[DFT (PBEsol)] ScInN2 (C2/m), +1% biaxial strain in the (001) plane: cell volume per atom = 12.1 Å³ per atom
[r2SCAN meta-GGA] tetragonal Ir-Ag-Ru-Al compound IrAgRuAl9 (P4mm, No. 99) (remark: doubtful: it includes the strain energy of another functional's geometry): ΔHf = -0.27 eV atom⁻¹
[PET-OMat-S (machine-learned potential)] tetragonal ordered MgSn0.5Si0.5N2 (I-4, No. 82), (100) plane strained biaxially by +1.5%: E_strain = 3.538 meV per atom, average in-plane stress (tensile positive) = 3.003 GPa
[DFT (PBEsol)] trigonal gold indium selenide AuInSe2 (P3m1, No. 156): density ρ = 7.086 g/cm^3, mean NN distance = 2.577 angstrom, lattice parameter a = 4.296 angstrom, cell parameter along the c axis = 6.887 angstrom, mean distance between the selenium site and the 4 closest atoms = 2.639 angstrom
[EAM (force field)] fcc platinum: cell volume per atom = 15.1 Å³ per atom [observed: volume 15.08 Å³/atom (diffraction)]
[r2SCAN meta-GGA] manganese metagermanate ilmenite: cell volume per atom = 10.4 Å³ per atom [observed: MnGeO3 (Pbca): volume 12.07 Å³/atom (diffraction)]
[DFT (PBE)] orthorhombic Mo-Fe-Co compound MoFeCo (Cmcm, No. 63): magnetic moment per atom = 0.56 Bohr magnetons per atom
[r2SCAN meta-GGA] rhombohedral ordered GeS0.5Se0.5 (R-3m, No. 166), at 4 GPa: cell volume per atom = 19.8 Å³ per atom
[PET-OMat-S (machine-learned potential)] FeS (F-43m): ΔE relative to P63/mmc = -57.85 meV per atom
[DFT (PBEsol)] monoclinic Y2HfGeO7 (Cm, No. 8), +1.6% uniaxial deformation along [010]: calculated band gap = 4.27 eV
[DFT (PBEsol)] cubic cesium sodium aluminum chloride Cs2NaAlCl6 (Fm-3m, No. 225): calculated band gap = 4.11 eV
[DFT (PBE)] hexagonal VN (vanadium mononitride) (P-6m2, No. 187), using the NbN cell parameters (remark: doubtful): electronic density of states near the Fermi level (within about 0.2 eV) = 0.208 states/eV per atom
[PBE0@PBE] lonsdaleite (carbon), (0001)-plane biaxial strain: +1.6%, cell clamped out of plane: calculated smallest valence-to-conduction band gap at the same k-point = 6.682 eV [observed: unstrained C (diamond, Fd-3m): smallest direct gap 7.3 eV (Γ25'v to Γ15c)]
[PW91] tetragonal ordered Ba0.5Ca0.5MnO3 (P4/mmm, No. 123), (001) plane strained biaxially by +1.5% (remark: not the ground state): magnetic moment per atom = 0.60 Bohr magnetons per atom
[PBE+D3(BJ)] chalcopyrite silver aluminum diselenide, (110)-plane biaxial strain: +3%, cell clamped out of plane: E_strain = 16.59 meV per atom, average in-plane stress (tensile positive) = 3.390 GPa
[DFT (PBEsol)] rhombohedral NiO (nickel monoxide) (R-3m, No. 166): bulk modulus B0 = 224 GPa [observed: bulk modulus 170.99 GPa (trigonal, single crystal, 296 K, isothermal, Hill average, ultrasonic pulse)]